PW91 run on wurtzite GaAs in P63mc finished: calculated Eg = 0.15 eV; vs lab value: GaAs (F-43m): band gap 1.42 eV (300 K, bulk)
rev-vdW-DF2 run on monoclinic MoVSe4 in P2_1/m, fixed WMoSe4 cell finished: magnetic moment per atom = 0.12 Bohr magnetons per atom
PBEsol run on monoclinic AlCuK4F8 in C2/m, biaxially strained by -1% in the (001) plane finished: total energy per atom referenced to zero strain = 1.141 meV atom⁻¹, average of the two in-plane principal stresses (tension taken as positive) = -0.912 GPa
LDA run on cubic stannous fluoride in Fm-3m finished: average volume per atom = 15.5 Å³ per atom; vs lab value: SnF2 (P212121): volume 18.11 Å³/atom (diffraction)
vdW-DF run on tetragonal bismuth in I4_1/amd finished: density of states within about 0.2 eV of the Fermi energy = 0.595 states/eV per atom, ⟨vF⟩ = 13.16 10⁵ m/s
PBEsol run on monoclinic Pd2PtTiSi4 in Pm finished: density of states within about 0.2 eV of the Fermi energy = 0.505 states/eV per atom
PBEsol run on rhombohedral ordered AlP0.75As0.25 in R-3m finished: crystal density = 3.469 g/cm^3, average nearest-neighbor distance = 2.517 Å, lattice constant a = 3.581 Å, lattice parameter c = 35.65 Å, mean distance d_avg of the 6 nearest atoms from the Al site = 2.547 Å
PBEsol run on B2 MnPd in Pm-3m, -2% uniaxial strain along [001] finished: average volume per atom = 14.3 Å³ per atom; vs lab value: unstrained MnPd (Pm-3m): volume 15.63 Å³/atom (diffraction)
PBE run on orthorhombic Ni2IrFe in Pmm2, +1.5% [010] uniaxial strain, lateral dimensions fixed finished: density of states within about 0.2 eV of the Fermi energy = 1.188 states/eV per atom, spin polarization ratio near the Fermi energy = -1.79 %, max. atomic spin moment ms = 2.890 Bohr magnetons, total energy per atom referenced to zero strain = 2.416 meV atom⁻¹, axial stress under uniaxial loading (tensile positive) = 4.502 GPa
SevenNet-0 (machine-learned potential) run on hexagonal Ni6BSi2 in P-62m, biaxially strained by +1% in the (0001) plane finished: average volume per atom = 10.3 Å³ per atom; vs lab value: unstrained Ni6BSi2 (P-62m): volume 10.38 Å³/atom (diffraction)
PBE run on monoclinic Ga2BeO4 in P2_1/m, biaxially strained by +3.6% in the (001) plane finished: softest optical mode frequency at q = 0 (negative if unstable) = 79.88 cm^-1
HSE06@PBE run on hexagonal AlBN2 in P-6m2 finished: calculated Eg = 3.85 eV